Simulation summary

When IrCo (space group R3̄m) is calculated with LDA, the magnetic moment is 0.00 μB per atom. When hexagonal NiS is calculated with CHGNet 0.3.0 (machine-learned potential), the volume is 13.3 Å³ per atom. Measurements on it find a volume of 13.71 Å³/atom (300 K, diffraction). We ran LDA on SbZn₃ (space group Pm3̄m) (in the TiZn₃ lattice) (remark: doubtful) and found that its mean Fermi velocity is 13.09 10⁵ m/s. We ran PW91 on InGaO2 (space group R3m) and found that its density of states within about 0.2 eV of the Fermi level is 0.129 states/eV per atom. We ran PBEsol on CdHgZn₆S₈ (space group P3m1) (shear strain of +2.25% between the [112̄0] and [11̄00] directions) and found that its hole mass (harmonic mean over directions) is 0.476 m_e, its energy relative to the unstrained cell is 0.876 meV/atom and its shear stress is 0.604 GPa. When CoPt₂Si₆ (space group P3̄m1) is calculated with MACE-MPA-0 (machine-learned potential) (remark: without LO-TO splitting), the highest zone-center phonon is 355 cm⁻¹. When Hf5Pt3Si8 (space group Pm) is calculated with PET-OMAD-S (machine-learned potential), the shear modulus (Hill average) is 55.98 GPa, the Young's modulus (Hill average) is 149.1 GPa, the Poisson's ratio (Hill average) is 0.331, the longitudinal speed of sound in a polycrystal is 4.462 km/s, the transverse speed of sound in a polycrystal is 2.241 km/s and the elastic Debye temperature is 297.9 K. When MgZnSe₂ (space group R3m) (+1.5% [112̄0] uniaxial strain) is calculated with PBEsol, the calculated smallest direct gap is 1.504 eV. We ran HSE06@PBE on Mo4SSe6Te (space group Pm) (+3% uniaxial strain along [010]) and found that its calculated smallest direct gap is 1.488 eV. We ran PBEsol on Cu₂ZnHfSe₄ (space group I4̄) (-1% [001] uniaxial strain) and found that its mean transverse strain is 0.426 %. When MgZnCl4 (space group P-4m2) (-1% uniaxial strain along [110]) is calculated with rev-vdW-DF2 (remark: doubtful), the hole mass (harmonic mean over directions) is 1.696 m_e. We ran PBEsol on Ga₅P₂As₃ (space group Cm) (+4.5% [100] uniaxial strain) and found that its calculated smallest direct gap is 0.531 eV. As measured, unstrained GaAs0.6P0.4 (alloy, F-43m) has a band gap of 1.91 eV (300 K). When 8H-SiC (space group P6₃mc) (under uniaxial strain of -4.5% in the [0001] direction, other dimensions fixed) is calculated with r2SCAN, the hole mass (harmonic mean over directions) is 0.520 m_e, the energy relative to the unstrained cell is 40.07 meV/atom and the uniaxial stress, positive in tension is -28.43 GPa. In the lab, unstrained SiC (α, hexagonal, P63mc) shows a hole mass of 1 m_e. When PdPtSeTe (space group Pmm2) is calculated with LDA, the lowest optical phonon at the zone centre (negative if imaginary) is 75.38 cm⁻¹. When cubic InN ((001) in-plane biaxial strain of -3%, no out-of-plane cell relaxation) is calculated with GFN1-xTB (tight binding), the lowest optical phonon at the zone centre (negative if imaginary) is 454.3 cm⁻¹. We ran SevenNet-0 (machine-learned potential) on HgZnSTe (space group P3m1) (at 1.5 GPa) and found that its volume is 27.2 Å³ per atom.